Formula	Space group	Method	Shear modulus [GPa]	Young's modulus [GPa]	Poisson ratio	Density [g/cm³]	Hydrostatic bulk modulus [GPa]	Universal anisotropy index	expt.
La3B4	Immm	r²SCAN	32.2	82.5	0.28	5.54	57.3	6.5	-
HfAgGe2	P4/nmm	r²SCAN	61.2	157	0.28	10.1	118	0.45	-
Pd5MgP2	Immm	r²SCAN	25.2	71.0	0.41	8.14	125	2.8	-
UZnSr2O6	P21/c	r²SCAN	45.6	122	0.34	6.89	127	0.30	-
C4H8MnN2O6	C2/c	r²SCAN+U+rVV10	9.7	25.3	0.31	1.91	15.8	4.6	-
In2Ag6Sr	P4/mmm	r²SCAN	17.4	47.9	0.37	8.09	60.8	3.8	-
MoSrO4	Cmcm	r²SCAN	19.1	50.6	0.33	4.14	48.3	6.4	MoSrO4 (I41/a): shear modulus = 33 GPa, Young's modulus = 87 GPa, Poisson's ratio = 0.3; MoSrO4 (scheelite, I41/a): density = 4.662 g/cm³, bulk modulus = 71 GPa (powder, 300 K, high-pressure x-ray diffraction)
tetragonal tungsten bronze Ta5Ba3O15	-	r²SCAN	108	273	0.26	8.13	187	0.44	-
NbBa3F10	Cmcm	r²SCAN	28.2	74.2	0.32	5.26	67.2	0.07	-
GaNaCl4	P212121	r²SCAN+rVV10	8.2	21.0	0.29	2.61	16.5	0.10	-
CrSn(PO4)2	P21/m	r²SCAN+U	35.7	83.7	0.17	4.04	41.8	1.5	-
TaTi4Hf3N8	R-3m	r²SCAN	180	446	0.24	10.1	285	0.27	-
K2Na(CO3)(HCO3)·2H2O	Pnma	r²SCAN+rVV10	9.8	26.0	0.33	2.12	24.6	1.0	-
Pd3CaSi2	Imma	r²SCAN	56.3	148	0.31	6.87	128	0.13	-
Ga3AuY2	P3m1	r²SCAN	53.4	133	0.24	7.79	83.6	0.35	-
GaInAgZr	Pmmm	r²SCAN	52.9	136	0.28	8.31	104	0.19	-